## NbO(AsO4) (P4/nmm)
r²SCAN results
formation energy: -2.11 eV atom⁻¹

## Co2AlO4 (Imma)
r²SCAN results
formation energy: -2.04 eV atom⁻¹

## Sc2GeTe4 (C2/m)
HSE results
formation energy: -1.01 eV atom⁻¹

## zircon-type LuPO4 (I4_1/amd)
HSEsol results
formation energy: -3.24 eV atom⁻¹
measured: formation enthalpy = -1956 kJ/mol (powder, 298.15 K, oxide-melt solution calorimetry)